Mo5As4 (I4/m, no. 87) was studied in PET-OMAD-S (machine-learned potential), where its formation energy equals -0.3 eV per atom.
Within PBE0@PBE, Bi4SeTe5 (Pm) is found to have a calculated band gap of 1.2 eV.
A neutral Cl-on-Li antisite in LiAgCl2 (P3m1) (36-atom cell) was studied in HSE06@PBE, where its calculated widest gap near the Fermi level equals 2.838 eV and its calculated gap between filled and empty levels equals 1.009 eV.
Within GGA-PBE, the (110) surface of chalcopyrite CuAlTe2 (t_film = 8.6 Å) is found to have an electron affinity of 4.0 eV.
Within MACE-MPA-0 (machine-learned potential), the (100) surface of ordered PdGe0.5Si0.5 (Pmn21, no. 31) (t_film = 6.9 Å) is found to have a surface energy of 1.2 J/m².
A neutral Pd vacancy defect (Vac_Pd) in Ti2IrPdSi4 (Pm, no. 6) (relative to the pure elements, supercell of 32 atoms) was studied in PET-OMat-S (machine-learned potential), where its formation energy equals 1.7 eV.
Within SevenNet-l3i5 (machine-learned potential), a neutral Te interstitial (Te_i) in ordered MoS0.25Te1.75 (P3m1, no. 156) (relative to the pure elements, supercell of 36 atoms) (remark: doubtful: it includes the strain energy of another functional's geometry) is found to have a formation energy of 1.8 eV.
D019 Ni3Sn was studied in GGA-PBEsol (remark: doubtful), where its density of states within about 0.2 eV of the Fermi level equals 0.581 states/eV per atom.
In experiments on ZrNCl (R-3m), the band gap is 3.0 eV. Within DFT-LDA, beta-ZrNCl is found to have a calculated band gap of 1.7 eV.
A two-dimensional (2D) nanosheet of NiTiCl6 (R3, no. 146) (1-layer slab) was studied in GGA-PBE, where its electron affinity equals 5.6 eV.
Within GGA-PBE, a neutral C vacancy defect (Vac_C) in ordered Ta0.5Nb0.5C (R-3m, no. 166) (relative to the pure elements, supercell of 28 atoms) is found to have a formation energy of 0.3 eV.
Within GGA-PBE, the (11-20) surface of MgSnCTe (R3m, no. 160) (t_film = 7.8 Å) is found to have an ionization potential of 4.5 eV.
Within GGA-PBEsol, Mg3Zn2CdTe6 (P31m, no. 157) (remark: doubtful) is found to have a mean electronic relative permittivity of 7.135 and a long-wavelength refractive index (mean over directions) of 2.671.
Within GGA-PBE, the (111) surface of NiCu2 (Fm-3m, no. 225) (t_film = 19.0 Å) is found to have a mean distance to the nearest neighbour of 2.361 Å, a distance between the film's outermost nuclei of 16.88 Å and a shortest distance between two atoms of 2.287 Å.
A neutral Au vacancy (4-fold site) in ThAu2Al2 (P4/nmm) (30-atom cell, from the pure elements) was studied in GGA-PBEsol, where its formation energy equals 2.0 eV.
Y2Sc3InAl2N8 (Pm, no. 6) was studied in vdW-DF, where its mean electron effective mass equals 0.36 electron masses.
In the lab, Ag (Fm-3m) shows a mean surface energy of 1.14 J/m² (crystal-vapor). The (0001) surface of hcp Ag (P63/mmc, no. 194) (t_film = 14.1 Å) was studied in GGA-PBEsol, where its surface energy equals 1.0 J/m².
A (10-10)-oriented film of Mg2PtSi (thickness: approx. 7 Å, indexing: ordered cell, substitution: In for outermost Mg) was studied in GGA-PBEsol, where its calculated band gap equals 0.0 eV.
Within GGA-PBEsol, a (101)-oriented film of TiSb2 (thickness ~11 Å, Sn replacing the outermost Sb atoms) is found to have a work function of 4.1 eV.
TlSrI3 (Cmcm, no. 63) was studied in GGA-PBEsol, where its formation energy equals -1.4 eV per atom.
Within GGA-PBE, a neutral Ge vacancy defect (Vac_Ge) (site 5 of 5) in SnGe5 (P3m1, no. 156) (24-atom supercell) is found to have a density of states within about 0.4 eV of the Fermi level of 0.253 states/eV per atom.
Within vdW-DF-C09, the (001) surface of AgCu (C2/m, no. 12) (t_film = 4.3 Å) (remark: doubtful: it includes the strain energy of another functional's geometry) is found to have a surface energy of 1.7 J/m².
Within optB86b-vdW, the (110) surface of fluorite-type PtAl2 (Fm-3m, no. 225) (t_film = 6.3 Å) is found to have a work function of 4.7 eV.
Within GGA-PBE, ordered Ta1.5Nb0.5O5 (Cm, no. 8) is found to have a lattice constant a of 7.736 Å, a lattice constant b of 7.775 Å, a lattice constant c of 6.857 Å and a β of the conventional cell of 106.5 °.
Within GGA-PBE, the (11-20) surface of InAlPAs (R3m) (8.1 Å film) (remark: doubtful: it includes the strain energy of another functional's geometry) is found to have a surface energy of 0.5 J/m².
The (010) surface of GeSi2N4 (P21/m) (4.5 Å film) was studied in GGA-PBEsol, where its electron affinity equals 5.2 eV.
Within GGA-PBEsol, the (010) surface of ZrTa (Cmmm) (9.5 Å film) is found to have a work function of 4.2 eV.
Within MACE-MPA-0 (machine-learned potential), a neutral Se-on-Pt antisite in PtSeTe (P3m1) (27-atom cell, from the pure elements) is found to have a formation energy of 1.4 eV.
Within GGA-PBEsol, Rb2Ca2Cl5Br (Cmmm, no. 65) is found to have a volume of 31 Å³ per atom.
A sheet of orthorhombic SiP (Cmc21) (2 layers) was studied in rev-vdW-DF2, where its ionization potential equals 5.7 eV.
In the lab, bulk AgGaO2 (Pna21) shows a band gap of 2.2 eV (powder). The (11-20) surface of alpha-AgGaO2 (t_film = 7.5 Å) was studied in HSE06@PBE, where its calculated smallest direct gap equals 1.923 eV.
A neutral Mg vacancy defect (Vac_Mg) (4-fold site) in Mg2AsI (R3m, no. 160) (28-atom supercell) was studied in DFT-LDA (remark: doubtful: the moment doesn't fit the electron count, so bands are partly filled on this k-mesh), where its net spin moment of the cell equals 1 μB and its largest spin moment on one atom equals 0.755 μB.